Simulation summary

formula & symmetry & system & method & remark & result & measured \\
\hline
Ge$_5$C$_3$ & #8 & +1% biaxial strain in the (001) plane & r2SCAN & - & volume 14.6 Å³ per atom & - \\
ordered In$_{0.25}$Ga$_{0.75}$Sb & #160 & - & r2SCAN & doubtful: the gap is so narrow that the bands may be crossed or inverted & calculated energy gap 0.02 eV & In0.25Ga0.75Sb (alloy, F-43m): band gap = 0.5 eV (polycrystal, 300 K, electrical and optical) \\
AuBiOSe & P4/nmm & - & r²SCAN+D3(BJ) & - & volume 18.7 Å³ per atom & - \\
ordered CsBeP$_{0.5}$As$_{0.5}$ & #187 & - & mTASK & - & direction-averaged hole mass m$_h$ (harmonic mean) 0.367 m₀ & - \\
RhMg$_2$ & #140 & - & WC & - & DOS within ~0.2 eV of E$_F$ 0.351 states/eV per atom & - \\
ordered NaBa$_{0.5}$Sr$_{0.5}$As & #115 & - & HSE06 & - & length of lattice vector a 5.194 Å; c 7.345 Å; ρ$_{calc}$ 3.526 g cm⁻³; mean NN distance 3.167 Å & - \\
ordered Ba$_{0.25}$Sr$_{0.75}$TiO$_3$ & #123 & - & GW (G₀W₀@r²SCAN) & - & calculated E$_g$ (direct) 3.618 eV & Ba0.25Sr0.75TiO3 (alloy, Pm-3m): band gap = 3.4 eV (film, UV-vis spectrophotometry) \\
Ba$_2$MgWO$_6$ (barium magnesium tungstate) & #225 & on the lattice of Ba2CdWO6 & PBEsol & without LO-TO splitting & ω$_{max}$(Γ) 744 1/cm & unstrained Ba2MgWO6 (Fm-3m): highest zone-centre phonon = 812 cm⁻¹ (powder, Raman) \\